Simulation summary

With DFT-HSE06, we obtain for a neutral As vacancy (site 2 of 6) in Ga7PAs6 in R3m (42-atom cell) a calculated maximum gap around the Fermi energy of 0.494 eV and a calculated highest occupied to lowest unoccupied eigenvalue gap of 0.000 eV.

Calculations on rhombohedral ordered In₀.₆Ga₀.₄N in R3m, no. 160 with DFT-r2SCAN yield a calculated maximum gap around the Fermi energy of 0.337 eV and a calculated highest occupied to lowest unoccupied eigenvalue gap of 0.337 eV.

With mTASK, we obtain for the point defect Ti_Li[0] in tetragonal TiBaLi₂O₄ in I4̄2m, no. 121 (32 atoms/cell) a calculated maximum gap around the Fermi energy of 3.468 eV and a calculated highest occupied to lowest unoccupied eigenvalue gap of 0.275 eV.

With SCAN+rVV10, we obtain for the point defect I_Te in trigonal LuLiSTe in P3m1, no. 156 (1/9 substitution) (remark: doubtful: the moment doesn't fit the electron count, so bands are partly filled on this k-mesh) a calculated maximum gap around the Fermi energy of 2.042 eV and a calculated highest occupied to lowest unoccupied eigenvalue gap of 0.000 eV.

Calculations on hexagonal LuCaNaH₆ in P6̄, no. 174 with TASK yield a calculated maximum gap around the Fermi energy of 4.559 eV and a calculated highest occupied to lowest unoccupied eigenvalue gap of 4.559 eV.

Calculations on the point defect Se_S in a sheet of ZnYPS (1/8 substitution) with DFT-HSE06 yield a calculated maximum gap around the Fermi energy of 1.886 eV and a calculated highest occupied to lowest unoccupied eigenvalue gap of 1.886 eV.

Calculations on ZnInGeN3 in P21 with DFT-HSE06 yield a calculated maximum gap around the Fermi energy of 2.128 eV and a calculated highest occupied to lowest unoccupied eigenvalue gap of 2.128 eV.

Calculations on Sn substituting for P in PH4I in P4/nmm (1 in 8) with HSE06+D3(BJ) yield a calculated maximum gap around the Fermi energy of 4.432 eV, a calculated highest occupied to lowest unoccupied eigenvalue gap of 0.000 eV, a total spin magnetic moment of the cell of 1 μ_B and a max. atomic spin moment ms of 0.086 μ_B.

Calculations on the point defect V_Zn[0] (site 1 of 3) in rhombohedral Zn₃HgCd₃S₇ in R3m, no. 160 (42 atoms/cell) with DFT-r2SCAN (remark: doubtful: the moment doesn't fit the electron count, so bands are partly filled on this k-mesh) yield a calculated maximum gap around the Fermi energy of 1.026 eV and a calculated highest occupied to lowest unoccupied eigenvalue gap of 0.000 eV.

Calculations on the point defect V_Al[0] (site 3 of 5) in orthorhombic ordered Ga₀.₁₂₅Al₀.₈₇₅N in Amm2, no. 38 (48 atoms/cell) with DFT-HSE06 (remark: doubtful: the moment doesn't fit the electron count, so bands are partly filled on this k-mesh) yield a calculated maximum gap around the Fermi energy of 3.167 eV, a calculated highest occupied to lowest unoccupied eigenvalue gap of 0.000 eV, a total spin magnetic moment of the cell of 0.750 μ_B and a max. atomic spin moment ms of 0.491 μ_B.

With DFT-HSE06, we obtain for tetragonal ordered CdS₀.₂₅Se₀.₂₅Te₀.₅ in I4̄2m, no. 121 a calculated maximum gap around the Fermi energy of 1.357 eV and a calculated highest occupied to lowest unoccupied eigenvalue gap of 1.357 eV.

With DFT-HSE06, we obtain for the point defect V_O[0] (next to 1 Ge and 2 Hf) in monoclinic ordered HfSn₀.₅Ge₀.₅O₄ in C2/m, no. 12 (36 atoms/cell) a calculated maximum gap around the Fermi energy of 2.973 eV and a calculated highest occupied to lowest unoccupied eigenvalue gap of 2.973 eV.

With DFT-HSE06, we obtain for the point defect V_Se[0] (site 3 of 3) in orthorhombic ordered WS₀.₅Se₁.₅ in Imm2, no. 44 (24 atoms/cell) a calculated maximum gap around the Fermi energy of 1.104 eV and a calculated highest occupied to lowest unoccupied eigenvalue gap of 1.104 eV.

Calculations on the point defect Srᵢ[0] in rhombohedral V₂SrBa₂O₈ in R3̄m, no. 166 (26 atoms/cell) with DFT-HSE06 yield a calculated maximum gap around the Fermi energy of 2.885 eV, a calculated highest occupied to lowest unoccupied eigenvalue gap of 1.750 eV, a total spin magnetic moment of the cell of 2 μ_B and a max. atomic spin moment ms of 0.936 μ_B.

With DFT-PBEsol, we obtain for the point defect Ge_Al in orthorhombic AlCaB₃O₇ in Cmme, no. 67 (1/4 substitution) a calculated maximum gap around the Fermi energy of 3.298 eV and a calculated highest occupied to lowest unoccupied eigenvalue gap of 0.251 eV.

Calculations on monoclinic SnCdO₃ in P2₁/m, no. 11 with r²SCAN0 yield a calculated maximum gap around the Fermi energy of 3.465 eV and a calculated highest occupied to lowest unoccupied eigenvalue gap of 3.465 eV. When SnCdO3 (Pnma) is measured, the optical gap is 3.0 eV (at an unstated temperature).

Calculations on the point defect Nb_Ti in cubic ordered Zr₀.₇₅Ti₀.₂₅O₂ in P4̄3m, no. 215 (1/4 substitution) with DFT-HSE06 yield a calculated maximum gap around the Fermi energy of 3.796 eV, a calculated highest occupied to lowest unoccupied eigenvalue gap of 1.042 eV, a total spin magnetic moment of the cell of 1 μ_B and a max. atomic spin moment ms of 0.775 μ_B.

With DFT-HSE06, we obtain for orthorhombic Ga₃In₃As₅Sb in Pmm2, no. 25 a calculated maximum gap around the Fermi energy of 0.423 eV and a calculated highest occupied to lowest unoccupied eigenvalue gap of 0.423 eV.

Calculations on the point defect Sb_Te (next to 2 Be and 2 Zn) in tetragonal Zn₃BeTe₄ in P4̄m2, no. 115 (1/16 substitution) with DFT (LDA) yield a calculated maximum gap around the Fermi energy of 1.232 eV and a calculated highest occupied to lowest unoccupied eigenvalue gap of 0.000 eV.

Calculations on monoclinic ordered In₀.₇₅Al₀.₂₅P₀.₇₅Sb₀.₂₅ in Cm, no. 8 with DD-RSH-CAM yield a calculated maximum gap around the Fermi energy of 1.043 eV and a calculated highest occupied to lowest unoccupied eigenvalue gap of 1.043 eV.

Calculations on orthorhombic ordered Ge₀.₇₅Si₀.₂₅ in Pmc2₁, no. 26 with DFT-HSE06 yield a calculated maximum gap around the Fermi energy of 0.743 eV and a calculated highest occupied to lowest unoccupied eigenvalue gap of 0.743 eV.

With DFT-r2SCAN, we obtain for monoclinic Cs₈SeCl₅Br₂ in C2/m, no. 12 (near pair) a calculated maximum gap around the Fermi energy of 2.843 eV and a calculated highest occupied to lowest unoccupied eigenvalue gap of 0.563 eV.

Calculations on the point defect Au_Bi (site 2 of 2) in rhombohedral BiBaO₃ (1/6 substitution) with DFT-HSE06 (remark: doubtful) yield a calculated maximum gap around the Fermi energy of 0.866 eV.

With DFT-HSE06, we obtain for monoclinic ordered Mg₀.₄Cd₀.₄Zn₀.₂Te in Cm, no. 8 a calculated maximum gap around the Fermi energy of 1.968 eV and a calculated highest occupied to lowest unoccupied eigenvalue gap of 1.968 eV.